- LaTiO3 (space group P3m1), keeping the LaYO3 lattice: DFT-LDA density of states within about 0.2 eV of the Fermi level 0.847 states/eV per atom, spin polarisation near the Fermi level 72.71 %, largest spin moment on one atom 0.661 μB; vs lab value: unstrained LaTiO3 (orthorhombic perovskite, GdFeO3-type, Pnma): ordered moment = 0.57 μB (for Ti, neutron powder diffraction)
- Ge3C (space group P2/m): DFT-LDA density of states within about 0.2 eV of the Fermi level 0.143 states/eV per atom
- IrCu3 (space group Cmmm): DFT (PBEsol) density of states within about 0.2 eV of the Fermi level 0.548 states/eV per atom, mean Fermi velocity 5.145 10⁵ m/s
- MoReS2Se2 (space group P-6m2), [1-100] axis strained by +1%, remaining dimensions unchanged: r²SCAN+D3(BJ) density of states within about 0.2 eV of the Fermi level 0.406 states/eV per atom
- WN (space group P6_3/mmc), uniaxially strained by +2.25% along [1-100]: optB88-vdW density of states within about 0.2 eV of the Fermi level 0.331 states/eV per atom
- orthorhombic NiGe, -0.8% (010) biaxial strain: DFT (PBE) density of states within about 0.2 eV of the Fermi level 0.299 states/eV per atom, mean in-plane stress, positive in tension -1.341 GPa
- PtZnAl4 (space group I422): r2SCAN meta-GGA density of states within about 0.2 eV of the Fermi level 0.331 states/eV per atom
- C11b MoGe2, +1% equibiaxial strain in (001), other strain components zero: revTPSS density of states within about 0.2 eV of the Fermi level 0.205 states/eV per atom, mean Fermi velocity 3.926 10⁵ m/s